Calculated properties

Within PBEsol+SOC, Fe2Te3 (space group R-3) (remark: doubtful: the average over energy may be far from the value at the Fermi level itself, and can even change the other way) is found to have a near-Fermi-level density of states (DOS, window half-width ≈ 0.2 eV) of 0.909 states/eV per atom. W2CoNiAl4 (space group P4mm) was studied in PET-OMat-S (machine-learned potential), where its C44 equals 103.8 GPa, its Poisson's ratio (Hill) equals 0.320, its polycrystalline longitudinal sound velocity equals 5.544 km s⁻¹, its S-wave velocity of the polycrystalline material equals 2.851 km s⁻¹ and its Debye temperature from elastic constants equals 397.6 K. Within r²SCAN-L, LuPd3Au (space group P-1) is found to have a near-Fermi-level density of states (DOS, window half-width ≈ 0.4 eV) of 0.516 states/eV per atom. Within LAK, LuCoGa5 (space group P4/mmm) is found to have a theoretical band-gap energy of 0.0 eV. In experiments on it, the band gap is 0 eV (a metal, no gap).